DFT results

Task: estimate the vdW-DF2 result for orthorhombic AgPt$_5$Zn$_6$(010) surface in Cmmm, #65 (t$_{film}$ = 18.0 Å).
Answer: work function Φ 5.11 eV

Q: What does PBEsol give for orthorhombic CuLi$_5$ in Amm2, #38?
A: The average volume per atom is 16.3 Å³/atom.

Q: What does PBEsol give for a neutral vacant aluminum site (next to 10 Al) in triclinic Al$_{11}$FeLa in P$\bar{1}$, #2 (26-atom host supercell, chemical potentials taken from the elemental phases)?
A: The formation energy E$_f$ is 0.24 eV.

Q: What does MACE-MPA-0 (machine-learned potential) give for a neutral vacant germanium site (4-fold site) in tetragonal Ge$_2$Ir$_2$La in P4/nmm, #129 (30-atom host supercell, chemical potentials taken from the elemental phases)?
A: The formation energy E$_f$ is 1.92 eV.

Task: estimate the r2SCAN result for monoclinic ordered FeCu$_2$Al$_{2.5}$In$_{1.5}$ in C2, #5 (remark: doubtful).
Answer: enthalpy of mixing ΔH$_{mix}$ from the I4/mmm end members FeCu$_2$Al$_4$ and FeCu$_2$In$_4$ 44.31 meV atom⁻¹

Task: estimate the HISS+SOC result for tetragonal Na$_4$O$_5$U(001) surface in I4/m, #87 (t$_{film}$ = 6.9 Å).
Answer: calculated minimum direct energy gap 4.067 eV

Task: estimate the PBEsol+DMFT result for a vanadium substitutional on indium in L12 InNi$_3$ (site fraction 1/8).
Answer: maximum long-time d-shell magnetic moment in the paramagnetic phase 0.170 Bohr magnetons and largest instantaneous d-shell moment m$_{inst}$ 1.897 Bohr magnetons

Task: estimate the r²SCAN+SOC result for orthorhombic AuTa$_5$(100) surface in Cmmm, #65 (t$_{film}$ = 6.9 Å) (remark: doubtful: it includes the strain energy of another functional's geometry).
Answer: surface energy σ 2.82 J/m^2

Q: What does HSE06 give for CdCl2 in Fdd2 (remark: doubtful: it relaxed to a cell whose proportions differ from the given one's by over 8%)?
A: The average volume per atom is 36.1 Å³/atom.
Experimentally, CdCl2 (R-3m) has a volume of 24.94 Å³/atom (diffraction).

Task: estimate the PBEsol+D3 result for a neutral vacant gallium site (site 3 of 4) in monoclinic As$_5$Ga$_4$In$_2$P in Cm, #8 (36-atom host supercell, chemical potentials taken from the elemental phases) (remark: doubtful: it includes the strain energy of another functional's geometry).
Answer: formation energy E$_f$ 3.60 eV

Q: What does PBEsol give for a neutral W-on-Ge antisite in W3MoGe2Si6 in C2/m (36-atom cell, from the pure elements)?
A: The formation energy E$_f$ is 2.87 eV.

Q: What does HSE06 give for β-Cl$_3$CrRb (remark: not the ground state)?
A: The average volume per atom is 28.4 Å³/atom.

Task: estimate the MS-PBEl result for tetragonal PtSi(110) surface in I4/mcm, #140 (t$_{film}$ = 11.6 Å).
Answer: work function Φ 4.27 eV
In the lab, PtSi (Pnma) shows a work function of 5.4 eV (approximate mid-value of reported values).

Q: What does HSE06 give for triclinic CGe$_5$Sn$_2$ in P1, #1?
A: The density of states within about 0.4 eV of the Fermi energy is 0.032 states/eV per atom.

Task: estimate the SG4 result for a neutral B interstitial in Ca2IrCuN in P4/mmm (30-atom cell, from the pure elements) (remark: doubtful: it includes the strain energy of another functional's geometry).
Answer: formation energy E$_f$ 0.47 eV

Q: What does PBEsol give for orthorhombic Bi$_2$LaSb$_2$ in Cmcm, #63?
A: The formation energy per atom is -0.50 eV/atom.

Q: What does r2SCAN give for monoclinic Br$_6$K$_5$Rb in Cm, #8?
A: The isotropic shear modulus μ (Hill approximation) is 7.62 GPa, the E$_{VRH}$ is 19.59 GPa, the enthalpy of mixing ΔH$_{mix}$ from the R3m end members RbBr and KBr is 0.607 meV atom⁻¹, the Voigt-Reuss-Hill Poisson ratio ν$_{VRH}$ is 0.285, the speed of sound (longitudinal, polycrystalline) is 2.992 km/s and the shear sound speed (polycrystalline) is 1.639 km/s.

Task: estimate the HSE06 result for orthorhombic S$_2$SnSr(110) surface in Pmn2$_1$, #31 (t$_{film}$ = 11.7 Å).
Answer: calculated VBM–CBM gap 0.90 eV

Task: estimate the r2SCAN result for a nickel substitutional on cobalt in cubic AlCo$_2$Ta in Fm$\bar{3}$m, #225 (site fraction 1/16).
Answer: unit cell dimension a 5.928 Å, average nearest-neighbor distance at the 8-coordinate dopant site 2.583 Å and ΔV$_{atom}$/V$_{atom}$ 0.316 %

Q: What does GAM give for a 2D sheet of B$_2$C$_8$N$_8$Zn?
A: The ionization potential is 9.67 eV.

Task: estimate the r2SCAN result for Pt substituting for Ni (site 2 of 5) in Rh3CoNi12 in P4/mmm (4.17% Pt).
Answer: unit cell dimension a 3.614 Å, lattice parameter c 14.09 Å, average nearest-neighbor distance at the 12-coordinate dopant site 2.580 Å and ΔV$_{atom}$/V$_{atom}$ 1.619 %

Task: estimate the r2SCAN result for monoclinic P$_2$SrTl$_2$ in C2/m, #12.
Answer: density of states within about 0.4 eV of the Fermi energy 0.056 states/eV per atom

Q: What does TM give for monoclinic Au$_6$HfPd$_2$(100) surface in C2/m, #12 (t$_{film}$ = 11.7 Å)?
A: The work function Φ is 4.61 eV.

Task: estimate the rVV10 result for a sheet of ZrTe2 in R-3m (4 layers).
Answer: calculated VBM–CBM gap 0.00 eV

Q: What does HSE06 give for monoclinic CaPZn(110) surface in C2/m, #12 (t$_{film}$ = 3.7 Å) (remark: doubtful: it includes the strain energy of another functional's geometry)?
A: The surface energy σ is 0.92 J/m^2.

Task: estimate the r²SCAN+SOC result for a neutral yttrium antisite on the tin site in tetragonal Pd$_5$SnY in P4/mmm, #123 (28-atom supercell).
Answer: density of states within about 0.4 eV of the Fermi energy 0.251 states/eV per atom

Q: What does HSE06 give for a barium substitutional on strontium in rhombohedral IrLiO$_6$Sr$_3$ in R$\bar{3}$c, #167 (site fraction 1/12) (remark: doubtful: the cells may differ in a second way, such as a distortion that only some of them made, so their differences needn't come from the stated change)?
A: The substitutional energy is -0.06 eV.

Task: estimate the mBEEF result for rhombohedral Hf$_3$N$_7$Zr$_4$ in R3, #146.
Answer: density of states within about 0.4 eV of the Fermi energy 0.325 states/eV per atom

Task: estimate the PBEsol result for a neutral O interstitial in Fe4CoAl5 in P4/mmm (40-atom cell) (remark: doubtful).
Answer: density of states within about 0.4 eV of the Fermi energy 0.871 states/eV per atom

Q: What does MACE-MPA-0 (machine-learned potential) give for cubic Ir$_3$Ni$_{16}$RhW$_4$ in P$\bar{4}$3m, #215?
A: The bulk modulus B$_0$ is 314 GPa.

Q: What does GAM give for trigonal MoN$_5$TaW$_3$ in P3m1, #156?
A: The density of states within about 0.4 eV of the Fermi energy is 0.475 states/eV per atom.

Q: What does r2SCAN give for Sb substituting for Se (site 2 of 3) in a sheet of CuNb2Se6 (1 in 18)?
A: The substitutional energy is 1.49 eV.